ordered CdSe₀.₃₇₅S₀.₁₂₅Te₀.₅ in P3m1, No. 156
functional: DFT-PBEsol
Cd₂STe–Cd₂SeTe mixing energy (P3m1 endmembers as reference): -0.170 meV/atom
GH: 12.81 GPa
Young's modulus E in the Hill approximation: 35.43 GPa
elastic stiffness c11: 67.27 GPa
elastic stiffness c12: 43.88 GPa
elastic stiffness c13: 38.05 GPa

CoCuAs4 in P-1
functional: DFT-PBE
V/N: 17.7 Å^3/atom

TiGeSi in F222, No. 22, (1 1 0) slab, 4.3 Å slab
functional: DFT-PBE
surface energy σ: 1.64 J/m^2

SnSb₂Te₄ in R3̄m, No. 166, isolated sheet, 2L
functional: HSE03
computed band gap: 0.55 eV

ordered In₀.₂₅Ga₀.₅Al₀.₂₅Sb₀.₅As₀.₅ in Cm, No. 8
functional: DFT (LDA)
formation enthalpy: -0.21 eV atom⁻¹

CoNiSi₄ in R3̄m, No. 166, (112̄0) slab, 7.5 Å slab
functional: SevenNet-0 (machine-learned potential)
surface energy σ: 1.00 J/m^2

AgTlTe in Pnma, No. 62
functional: MS2
computed largest gap near EF: 0.582 eV
computed E_LUMO − E_HOMO: 0.582 eV

CuSnO₂ in P4mm, No. 99
functional: PBEsol+D3(BJ)
DOS near EF (about ±0.2 eV): 0.450 states/eV per atom
mean Fermi velocity ⟨vF⟩: 3.210 10⁵ m/s

Sn₅ZnO₆ in Pm, No. 6, isolated sheet, 2L
functional: PBE+D3(BJ)
cleaving energy: 0.48 J/m^2

NbWReS₆ in Cm, No. 8
functional: rev-vdW-DF2
remark: doubtful: it includes the strain energy of another functional's geometry
formation enthalpy: -1.03 eV atom⁻¹

L12 Pt3Mn in Pm-3m, (111) surface, 4.5 Å film
functional: RPBE
maximum local spin moment: 4.041 Bohr magnetons

WS₂ (tungsten disulfide) in P6₃/mmc, No. 194, isolated sheet, 2L
functional: DFT-PBEsol
ionization energy: 5.31 eV
lab value: WS2 (R3m): ionisation energy 5.74 eV (film, 1 layer)

Zr₂CN in P3̄m1, No. 164, Cl_C center (site 2 of 2), 1-in-9 replacement
functional: LAK
DOS near EF (about ±0.4 eV): 0.267 states/eV per atom

Lu₂InSbO₆ in R3, No. 146
functional: DFT-PBEsol
direction-averaged optical dielectric constant: 5.385
n_avg (long-wavelength limit, mean over directions): 2.321
birefringence Δn (ne − no): -0.086

CuCoTiO₄ in Imma, No. 74, neutral v_Ti center, cell size N_atoms = 28
functional: DFT-PBEsol
total magnetic moment per cell: 4 Bohr magnetons
maximum local spin moment: 0.398 Bohr magnetons

Ni (nickel)
functional: DFT-r2SCAN
DOS near EF (about ±0.4 eV): 1.195 states/eV per atom
spin polarization near the Fermi level: -74.14 %
maximum local spin moment: 0.770 Bohr magnetons
lab value: ordered moment 0.62 μB (for Ni, neutron scattering)

ordered Al₁.₅Ga₀.₅NAs in Cmm2, No. 35
functional: DFT-PBE
mass density: 4.179 g/cm^3
average nearest-neighbor distance: 2.108 Å
a-axis lattice constant: 7.024 Å
b lattice parameter: 7.270 Å
c: 5.112 Å
average distance d_avg from Al to the 2 nearest atoms: 1.984 Å

Sb₂Te₃ (antimony telluride) in Pnma, No. 62, isolated sheet, 2L
functional: PBE+D4
cleaving energy: 0.54 J/m^2

ordered Ta₀.₇₅Nb₀.₂₅ in Fm3̄m, No. 225
functional: PET-MAD-S 1.6 (machine-learned potential)
V/N: 18.2 Å^3/atom

LaCu₂ in P6/mmm, No. 191, (112̄0) slab, 8.6 Å slab
functional: DFT-PBE
vacuum work function: 3.00 eV

ordered Hf₀.₅Zr₀.₅SnS₄ in Pm, No. 6
functional: DFT (LDA)
electron effective mass m*: 0.70 m0

willemite-II silicon nitride
functional: PBE+D3(BJ)
computed largest gap near EF: 3.959 eV
computed E_LUMO − E_HOMO: 3.959 eV
lab value: Si3N4 (amorphous): band gap 5.0 eV (298 K)

MnCoPd₂ in Pmmm, No. 47, (1 1 0) slab, 4.4 Å slab
functional: DFT-PBE
vacuum work function: 4.75 eV

GeC (germanium carbide), neutral v_Ge center in a sheet, carbon-rich, 32 atoms/cell
functional: DFT (LDA)
remark: doubtful: it includes the strain energy of another functional's geometry
E_f: 10.32 eV